Calculated properties

Within r2SCAN, a solid solution of 5 mol% WS2 in MoS2, Ta-doped at a level of 10^20.6 cm⁻³, grown under hydrogen (10^−4 bar, 900 °C, anion share 0.85) and thermally annealed at 675 °C (remark: hydrogen from H2 or its compound with the anion, whichever gives it the lower chemical potential; an upper limit) is found to have a decimal logarithm of the compensation charge density in cm⁻³ of 12.

tetragonal BaCu4S3 (space group P4/mmm) was studied in HSE, where its theoretical energy band gap equals 1.0 eV.

orthorhombic Mg2NH (space group Pmmn) was studied in r²SCAN, where its cell volume per atom equals 11 Å³/atom.

Within HSE (25% exact exchange in Si, 33% in Ge) defect energies with mass action, Ge, doped with 10^19.63 cm⁻³ Ga, grown at 900 °C (remark: an upper limit) is found to have a decimal logarithm of the compensation charge density in cm⁻³ of 12.

Within r²SCAN, orthorhombic Na3ZnAlO4 (space group I222) is found to have a theoretical minimum direct band gap of 3.13 eV.

Within r²SCAN, tetragonal ZrIrAl5 (space group P4/mmm) is found to have a cell volume per atom of 17 Å³/atom.

A H interstitial defect in trigonal Nd3CuAl5 (space group P-3m1) was studied in r²SCAN (remark: 4f moments left out), where its binding energy of an extra hydrogen atom to the host lattice equals 0.05 eV, its relaxation volume Ω_rel of an interstitial hydrogen atom equals 3.9 Å3 and its change in the cell's net magnetic moment due to a single hydrogen interstitial equals 0.00 μ_B.

Within r2SCAN+U, cubic Sr2CoVO6 (space group Fm-3m) is found to have a theoretical energy band gap of 1.6 eV.

trigonal Li2SnF6 (space group P-31m) was studied in r2SCAN+rVV10, where its theoretical energy band gap equals 6.3 eV.

tetragonal LaAl6 (space group P42/mnm) was studied in r²SCAN, where its theoretical density equals 3.64 g/cm^3, its energy above the lowest-energy combination of other phases equals 40 meV per atom, its atomization energy per atom equals 3.88 eV atom⁻¹ and its DOS at EF equals 0.37 per eV per atom.

monoclinic ZnZrTa2O8 (space group P2) was studied in r²SCAN, where its hydrogenic donor binding energy equals 53.58 meV, its hydrogenic donor radius equals 4.9 Å and its total (electronic + ionic) dielectric constant ε0 for screening of a point charge equals 27.0.

Within r²SCAN, cubic RbCdF3 (space group Pm-3m) is found to have a formation energy from the elements of -2.7 eV atom⁻¹.

MgCu2-type ZrW2 was studied in r²SCAN, where its cell volume per atom equals 19 Å³/atom. In experiments on ZrW2 (Fd-3m), the volume is 18.51 Å³/atom (diffraction).

tetragonal BaScPb (space group I4/mmm) was studied in r2SCAN+rVV10, where its cell volume per atom equals 35 Å³/atom.

Within r²SCAN, tetragonal LaCo2As2 (space group I4/mmm) (no spin) is found to have a theoretical density of 7.74 g/cm^3, an atomization energy per atom of 4.53 eV atom⁻¹ and a DOS at EF of 0.926 per eV per atom.

Within r²SCAN, Mo4Sn (space group P4/nmm) is found to have a cell volume per atom of 18 Å³/atom.

Within r²SCAN, rhombohedral As2Te3 is found to have a theoretical energy band gap of 0.4 eV. Experiment gives As2Te3 (amorphous) an optical gap of 0.87 eV.

cubic Li2BeH4 (space group Fd-3m) was studied in r2SCAN+rVV10, where its theoretical density equals 0.87 g/cm^3, its energy above the lowest-energy combination of other phases equals 77 meV per atom and its atomization energy per atom equals 2.64 eV atom⁻¹.

CuAl2-type Ta2Ni (space group I4/mcm) was studied in r²SCAN, where its theoretical density equals 15.06 g/cm^3, its energy above the lowest-energy combination of other phases equals -58 meV per atom, its atomization energy per atom equals 7.11 eV atom⁻¹ and its DOS at EF equals 0.85 per eV per atom.

Si: the Si(001) surface with 1 Ge and 3 H added, structure e39394 was studied in PBEsol, where its net change in energy since the start equals -0.29 eV.

Within PBEsol, CdTe: CdTe with 2 Cl added and 3 Te removed, in charge state +2, structure e7507c is found to have a net change in energy since the start of 0.16 eV.

trigonal Ni3Bi2Sb2 (space group P-3m1) was studied in r²SCAN, where its formation energy from the elements equals -0.1 eV atom⁻¹.

monoclinic SrOsO5 (space group P21/c) was studied in HSE, where its theoretical minimum direct band gap equals 2.59 eV.

Cu6ZnSn (space group P-6m2) was studied in GGA-PBEsol, where its cell volume per atom equals 13 Å³/atom.